First-principles data

A (11$\bar{2}$0) slab of WC-type NbN (film thickness 8.8 Å) was studied in PW91, where its workfunction equals 3.67 eV. When NbN (phase not stated) is measured, the work function is 3.92 eV. Within DFT-PBE, tetragonal HfVGe (space group #139) is found to have a cell length a of 3.723 Å, a unit cell dimension c of 14.42 Å, a density ρ of 10.04 g/cm^3, a nearest-neighbor distance averaged over all atoms of 2.656 Å and a minimum nearest-neighbour distance of 2.622 Å. Experimentally, HfVGe (I4/mmm) has a = 3.725, c = 14.346 Å (powder X-ray diffraction).